First-principles data

Within PBEsol, IrBaAs₂ (Cmcm, No. 63) is found to have a volume of 22.2 Å³ per atom.
Cs2SnHg2Te4 (C2/m) was studied in LDA, where its volume equals 35.3 Å³ per atom.
Within LDA, CuFe₂Zr₃ (P4/mmm, No. 123) is found to have a volume of 15.3 Å³ per atom.
wurtzite cadmium oxide was studied in PBEsol, where its volume equals 16.1 Å³ per atom. Experiment gives CdO (Fm-3m) a volume of 12.94 Å³/atom (diffraction).
Mg4La2PtAg (Amm2) was studied in PET-OMat-S (machine-learned potential), where its volume equals 24.5 Å³ per atom.
Within HSE06, ScIn2CrO6 (R3) is found to have a volume of 11.6 Å³ per atom.
Within PET-OMat-S (machine-learned potential), Al₄Cr₃MnB₄ (Cm, No. 8) is found to have a volume of 11.5 Å³ per atom.
MgPb₄Te₃Se₂ (I4mm, No. 107) was studied in PET-OMat-S (machine-learned potential), where its volume equals 32.2 Å³ per atom.
Within SevenNet-l3i5 (machine-learned potential), Cu₂Sr₂SbAs (Imma, No. 74) is found to have a volume of 24.6 Å³ per atom.
HfZrAg (I4mm) was studied in PBEsol, where its volume equals 20.3 Å³ per atom.
Cu₅Ni₂Pt (I4/mmm, No. 139) was studied in MACE-MPA-0 (machine-learned potential), where its volume equals 12.2 Å³ per atom.
NiCa₄S₆ (R-3c, No. 167) was studied in r²SCAN, where its volume equals 21.0 Å³ per atom.